K2SrNiN6O12 [Fm-3], at 1.5 GPa / r²SCAN / lattice constant a 10.31 Å / density 3.033 g/cm³ / mean distance to the nearest neighbour 1.514 Å / shortest distance from K to its first shell of neighbours 2.987 Å / longest distance from K to its first shell of neighbours 2.987 Å / change in volume -3.312 % [measured: K2SrNiN6O12 (Fm-3) at ambient pressure: a = 10.506 Å (diffraction)]
VMoS5 [I4mm], at 8 GPa / PBE / lattice constant a 6.259 Å / lattice constant c 9.184 Å / density 2.835 g/cm³ / mean distance to the nearest neighbour 2.133 Å / shortest distance from S to its first shell of neighbours 2.038 Å / longest distance from S to its first shell of neighbours 2.260 Å
ordered Sn0.5Ge0.5Te [P4/mmm] / PBE / lattice constant a 4.395 Å / lattice constant c 6.218 Å / density 6.175 g/cm³ / mean distance to the nearest neighbour 3.108 Å
TiTaNb5N7 [Cm] / PBEsol / lattice constant a 13.38 Å / lattice constant b 3.060 Å / lattice constant c 7.629 Å / density 9.079 g/cm³ / mean distance to the nearest neighbour 2.146 Å / β of the conventional cell 112.0 °
M'-DyTaO4, +2% biaxial strain in the (010) plane / PBEsol / lattice constant a 5.222 Å / lattice constant b 5.333 Å / lattice constant c 5.408 Å / density 9.053 g/cm³ / mean distance to the nearest neighbour 1.993 Å / shortest distance from Dy to its first shell of neighbours 2.315 Å [measured: DyTaO4 (P2/c): a = 5.129 Å (300 K, synchrotron powder XRD, on the paper's own axes)]
NaLaHfZrO6 [I-4] / r²SCAN / lattice constant a 5.678 Å / lattice constant c 8.292 Å / density 6.555 g/cm³ / mean distance to the nearest neighbour 2.163 Å
ordered Mg0.5Cd0.5F2 [Cmmm], +1.5% biaxial strain in the (010) plane / PBEsol / lattice constant a 7.060 Å / lattice constant b 6.919 Å / lattice constant c 3.290 Å / density 4.396 g/cm³ / mean distance to the nearest neighbour 2.061 Å / shortest distance from Mg to its first shell of neighbours 2.009 Å
E-phase TiNiSi / PBEsol / lattice constant a 6.093 Å / lattice constant b 3.627 Å / lattice constant c 6.952 Å / density 5.822 g/cm³ / mean distance to the nearest neighbour 2.375 Å / shortest distance from Si to its first shell of neighbours 2.283 Å [measured: a = 6.139 Å (powder, Guinier X-ray diffraction, on the paper's own axes)]
MoReS4 [P-3m1] / PBE+D3(BJ) / lattice constant a 3.138 Å / lattice constant c 23.88 Å / density 6.693 g/cm³ / mean distance to the nearest neighbour 2.395 Å
Al6P5As [P3m1], -1% biaxial strain in the (0001) plane / PBEsol / lattice constant a 3.854 Å / lattice constant c 19.18 Å / density 2.636 g/cm³ / mean distance to the nearest neighbour 2.367 Å / shortest distance from Al to its first shell of neighbours 2.363 Å / longest distance from Al to its first shell of neighbours 2.449 Å
Rb2PtCl4 [P4/mmm], +3% uniaxial strain along [110] / PBEsol (remark: doubtful) / lattice constant a 7.218 Å / mean transverse strain -1.024 %
GaAlN2 [P3m1], +2% biaxial strain in the (0001) plane / PBEsol / lattice constant a 3.211 Å / lattice constant c 5.047 Å / density 4.596 g/cm³ / mean distance to the nearest neighbour 1.925 Å / shortest distance from Ga to its first shell of neighbours 1.957 Å / longest distance from Ga to its first shell of neighbours 1.968 Å
ordered Ga0.5Al0.5P [P-4m2], +1.2% biaxial strain in the (110) plane / PBEsol / lattice constant a 3.860 Å / lattice constant c 5.515 Å / density 3.207 g/cm³ / mean distance to the nearest neighbour 2.371 Å / shortest distance from Al to its first shell of neighbours 2.373 Å / longest distance from Al to its first shell of neighbours 2.373 Å
CuGeSb2Te5 [P3m1] / rev-vdW-DF2 / lattice constant a 4.189 Å / lattice constant c 16.67 Å / density 6.668 g/cm³ / mean distance to the nearest neighbour 2.930 Å
Sb2OS2, sheet, +2.4% uniaxial strain in its plane, at right angles to a shortest lattice vector / r²SCAN / lattice constant a 4.046 Å / lattice constant b 10.47 Å / mean distance to the nearest neighbour 2.275 Å / height between the outermost atoms 3.025 Å / shortest distance from S to its first shell of neighbours 2.415 Å / longest distance from S to its first shell of neighbours 2.730 Å
MgO [R-3m] / PBEsol / lattice constant a 2.969 Å / lattice constant c 59.41 Å / density 3.541 g/cm³ / mean distance to the nearest neighbour 2.108 Å / shortest distance from Mg to another atom 2.101 Å [measured: MgO (periclase, Fm-3m): density 3.58 g/cm³ (298 K)]